{"formula": "CuMgO2", "sg": "Pmma", "xc": "r2SCAN linear response, Monte Carlo", "Néel temperature from linear-response theory [K]": 241}
{"formula": "orthorhombic PdF2 (palladium fluoride)", "sg": "Pbca", "xc": "r2SCAN linear response, Monte Carlo", "Néel temperature from linear-response theory [K]": 361, "experimental value": "PdF2 (Pa-3): Néel temperature 180 K (roughly, on a precipitate)"}
{"formula": "tetragonal K2MoCl6 (potassium molybdenum chloride)", "sg": "I4/mmm", "xc": "r2SCAN linear response, Monte Carlo", "Néel temperature from linear-response theory [K]": 27}
{"formula": "orthorhombic CoF3 (cobalt fluoride)", "sg": "Cmmm", "xc": "r2SCAN linear response, Monte Carlo", "Néel temperature from linear-response theory [K]": 607, "experimental value": "CoF3 (R-3c): Néel temperature 460 K (Mössbauer spectroscopy)"}
{"formula": "Ba2Co2O5", "sg": "C2/c", "case": "transition: Néel", "xc": "r2SCAN linear response, Monte Carlo", "Néel temperature from linear-response theory [K]": 479}
{"formula": "monoclinic BaFe2O4 (barium iron oxide)", "sg": "P21", "xc": "r2SCAN linear response, Monte Carlo", "Néel temperature from linear-response theory [K]": 983, "experimental value": "BaFe2O4 (orthorhombic, Cmc21): Néel temperature 880 K"}
{"formula": "tetragonal RbFeTe2 (rubidium iron telluride)", "sg": "I-4m2", "xc": "r2SCAN linear response, Monte Carlo", "Néel temperature from linear-response theory [K]": 416}
{"formula": "tetragonal GaRuO4 (gallium ruthenium oxide)", "sg": "I41md", "case": "transition: Néel", "xc": "r2SCAN linear response, Monte Carlo", "Néel temperature from linear-response theory [K]": 212}
{"formula": "monoclinic LiMnO2 (lithium manganese oxide)", "sg": "P21/c", "xc": "r2SCAN linear response, Monte Carlo", "Néel temperature from linear-response theory [K]": 373, "experimental value": "LiMnO2 (Pmmn): Néel temperature 261.5 K (by neutron diffraction, on a powder)"}
{"formula": "K2NiPdF6", "sg": "P4/m", "case": "transition: Néel", "xc": "PBE+U linear response, Monte Carlo", "Néel temperature from linear-response theory [K]": 404}
{"formula": "perovskite F3KNi", "sg": "Pm-3m", "case": "transition: Néel", "xc": "r2SCAN+U linear response, Monte Carlo", "Néel temperature from linear-response theory [K]": 198, "experimental value": "Néel temperature 246 K (perovskite, single crystal)"}
{"formula": "tetragonal VReF6 (vanadium rhenium fluoride)", "sg": "P4/mmm", "xc": "r2SCAN linear response, Monte Carlo", "Néel temperature from linear-response theory [K]": 457}
{"formula": "BaCoON", "sg": "P31", "xc": "r2SCAN linear response, Monte Carlo", "Néel temperature from linear-response theory [K]": 957}
{"formula": "tetragonal Rb2NiPdF6 (rubidium nickel palladium fluoride)", "sg": "P4/mmm", "xc": "r2SCAN linear response, Monte Carlo", "Néel temperature from linear-response theory [K]": 559}
{"formula": "NiMnSe2", "sg": "Pmma", "case": "transition: Néel", "xc": "PBE+U linear response, Monte Carlo", "Néel temperature from linear-response theory [K]": 432}
{"formula": "RbCuCl2F", "sg": "I4/mcm", "case": "transition: Néel", "xc": "r2SCAN linear response, Monte Carlo", "Néel temperature from linear-response theory [K]": 156}